We ran r²SCAN on TiPd7 (space group Fm-3m) (+1.5% biaxial strain in the (001) plane) (remark: without LO-TO splitting) and found that its highest zone-center phonon is 230 cm-1.
We ran r²SCAN on SrCaIr2Fe2Si4 (space group C222) (remark: without LO-TO splitting) and found that its highest zone-center phonon is 452 cm-1.
We ran GGA-PBEsol on BaSnF6 (space group R-3m) (+2% uniaxial strain along [11-20], other dimensions held) (remark: without LO-TO splitting) and found that its highest zone-center phonon is 558 cm-1.
When uzonite (tetraarsenic pentasulfide) (at 1 GPa) is calculated with HSE06+D3(BJ) (remark: without LO-TO splitting), the highest zone-center phonon is 405 cm-1.
We ran GGA-PBEsol on CsRb3K2As2 (space group P3m1) (at 3 GPa) (remark: without LO-TO splitting) and found that its highest zone-center phonon is 164 cm-1.
We ran HSE on anti-CdI2-type ditantalum carbide (+1.6% biaxial strain in the (11-20) plane, other dimensions held) (remark: without LO-TO splitting) and found that its highest zone-center phonon is 665 cm-1.
When CsMgSbBr6 (space group P312) (at 3 GPa) is calculated with GGA-PBEsol (remark: without LO-TO splitting), the highest zone-center phonon is 276 cm-1.
When W3Te4 (space group P6_3/m) (-1.5% uniaxial strain along [1-100]) is calculated with r²SCAN (remark: without LO-TO splitting), the highest zone-center phonon is 207 cm-1.
When NdCu2Ge2 (space group I4/mmm) is calculated with MACE-MPA-0 (machine-learned potential) (remark: without LO-TO splitting), the highest zone-center phonon is 220 cm-1.
We ran GGA-PBEsol on 4H-carborundum (at 2.5 GPa) (remark: without LO-TO splitting) and found that its highest zone-center phonon is 921 cm-1. In the lab, SiC (3-layer polytype, F-43m) at ambient pressure shows a highest zone-centre phonon of 795 cm⁻¹ (Raman).
We ran GGA-PBEsol on baria (BaO) (space group P6_3/mmc) (at 2 GPa) (remark: without LO-TO splitting) and found that its highest zone-center phonon is 279 cm-1. Experiment gives BaO (Fm-3m) at ambient pressure a highest zone-centre phonon of 146 cm⁻¹ (infrared TO mode).
We ran r²SCAN+D3(BJ) on K3CuO2 (space group Ibam) (remark: without LO-TO splitting) and found that its highest zone-center phonon is 531 cm-1.
We ran GGA-PBEsol on Ir3WO8 (space group Immm) (remark: without LO-TO splitting) and found that its highest zone-center phonon is 775 cm-1.
When cadmium thioindate (CdIn2S4) (space group I4/m) is calculated with HSE (remark: without LO-TO splitting), the highest zone-center phonon is 344 cm-1. In the lab, CdIn2S4 (spinel, Fd-3m) shows a highest zone-centre phonon of 366 cm⁻¹ (300 K, A1g, Raman).
We ran rVV10 on Ta2NbSnS8 (space group Pmm2) (remark: without LO-TO splitting) and found that its highest zone-center phonon is 371 cm-1.
We ran r²SCAN+D3(BJ) on Cd6ZrO8 (space group Fm-3m) (remark: without LO-TO splitting) and found that its highest zone-center phonon is 592 cm-1.
When Sr5MgS6 (space group C2/m) (-2.4% uniaxial strain along [010]) is calculated with GGA-PBEsol (remark: without LO-TO splitting), the highest zone-center phonon is 265 cm-1.
When In2Ga2PSb3 (space group Cm) (at 3 GPa) is calculated with GGA-PBEsol (remark: without LO-TO splitting), the highest zone-center phonon is 353 cm-1.
We ran Stillinger-Weber (force field) on Cd4S3Te (space group P3m1) (remark: without LO-TO splitting) and found that its highest zone-center phonon is 369 cm-1.
We ran r²SCAN on In4AsSb3 (space group Pmm2) (+2% biaxial strain in the (001) plane) (remark: doubtful: differences from other cells or methods may come from unequal k-meshes, smearings or other settings; without LO-TO splitting) and found that its highest zone-center phonon is 197 cm-1.
When Ti4Ni4In2BiSb (space group I-4) is calculated with GGA-PBEsol (remark: without LO-TO splitting), the highest zone-center phonon is 263 cm-1.
We ran GGA-PBEsol on ScZrRh2 (space group Fm-3m) (remark: without LO-TO splitting) and found that its highest zone-center phonon is 245 cm-1.
When sulfur(VI) oxide (SO3) (space group P2_1/c) (+1.5% shear strain between [001] and [010]) is calculated with rVV10 (remark: without LO-TO splitting), the highest zone-center phonon is 1429 cm-1.
When Cs2LaBiTe4 (space group P2/m) is calculated with r²SCAN+D4 (remark: without LO-TO splitting), the highest zone-center phonon is 139 cm-1.